First-principles data

compound, symmetry, case, method, remark, result, experiment
titanium platinum phosphide (TiPt5P), P4/mmm, "neutral Ti-on-P antisite (Ti_P), 28-atom cell", r²SCAN, -, average displacement of first-nearest-neighbor atoms away from the defect site 0.065 Å; displacement d_max of the most displaced host atom 0.068 Å, -
CaScAu4, -, "(110) film, about 10 Å thick", GGA-PBEsol, -, calculated electronic band gap 0.00 eV, -
francium thallium iodide (FrTl3I4), Cmmm, -, DD-RSH-CAM, -, calculated largest gap near EF 3.876 eV; calculated highest occupied to lowest unoccupied eigenvalue gap 3.876 eV, -
strontium molybdenum oxide (SrMoO4), P21/c, "(001)-oriented surface, 3.5 Å film", r2SCAN+rVV10, -, ionization potential 7.49 eV, -
Ga8Te3S5, P1, "Se substituting for S (site 4 of 5), 1 in 10", rVV10, -, substitution energy 0.27 eV, -
Mg5GaSn, P4/mmm, "Zn substituting for Ga, 1 in 8", HSE, doubtful, mean density of states in a window of roughly ±0.4 eV centred on EF 0.233 states/eV per atom, -
SrTe, P63/mmc, "(10-10) surface, 4.0 Å film", HSE, -, electron affinity 2.51 eV, SrTe (Fm-3m): electron affinity = 2.4 eV (temperature dependence of conductivity and thermionic emission)
Tl2ZnI4, P21, "neutral Tl vacancy (site 1 of 2), 28-atom cell, from the pure elements", r2SCAN+rVV10+SOC, doubtful: it includes the strain energy of another functional's geometry, energy of formation 2.15 eV, -